Calculated properties

Task: estimate the SevenNet-0 (machine-learned potential) result for GeSi2 (P-3m1) (+2% biaxial strain in the (0001) plane) (remark: without LO-TO splitting).
Answer: top optical phonon 390 cm-1

Q: What does TPSS give for rock-salt CaO (Fm-3m) (remark: without LO-TO splitting)?
A: The top optical phonon is 277 cm-1.
Experiment gives it a highest zone-centre phonon of 311 cm⁻¹.

Q: What does Stillinger-Weber (force field) give for CdHgZnSe3 (Imm2) (remark: without LO-TO splitting)?
A: The top optical phonon is 307 cm-1.

Q: What does GGA-PBE give for ordered Zr0.75Ti0.25N (P4/mmm) ((001) in-plane biaxial strain of +1.5%) (remark: without LO-TO splitting)?
A: The top optical phonon is 611 cm-1.

Q: What does PET-OMAD-S (machine-learned potential) give for AlTaO4 (Cmmm) (under 6 GPa pressure) (remark: without LO-TO splitting)?
A: The top optical phonon is 861 cm-1.

Q: What does r²SCAN give for Mg3Sb2 (P-3m1) (ε_biax = +1% in the (11-20) plane, all other strains zero) (remark: without LO-TO splitting)?
A: The top optical phonon is 247 cm-1.

Task: estimate the optB88-vdW result for a nanosheet of HfSe2 (remark: without LO-TO splitting).
Answer: top optical phonon 222 cm-1

Task: estimate the EAM (force field) result for AgCuPt (P3m1) (remark: without LO-TO splitting).
Answer: top optical phonon 207 cm-1

Task: estimate the MACE-MPA-0 (machine-learned potential) result for Li2BiAsO6 (P4/m) (remark: without LO-TO splitting).
Answer: top optical phonon 760 cm-1

Q: What does Tersoff (force field) give for GeSi3 (Pmn21) (-1.5% biaxial strain in the (001) plane) (remark: without LO-TO splitting)?
A: The top optical phonon is 534 cm-1.
In the lab, Si0.75Ge0.25 (diamond-type random alloy, Fd-3m) shows a highest zone-centre phonon of 502 cm⁻¹ (film, 300 K, Raman scattering).

Task: estimate the WC result for AlN (Fm-3m) (remark: without LO-TO splitting).
Answer: top optical phonon 470 cm-1
When AlN (F-43m) is measured, the highest zone-centre phonon is 646 cm⁻¹ (film, infrared spectroscopic ellipsometry).

Q: What does MACE-MPA-0 (machine-learned potential) give for Ta2NbC2Si (I4mm) (remark: without LO-TO splitting)?
A: The top optical phonon is 536 cm-1.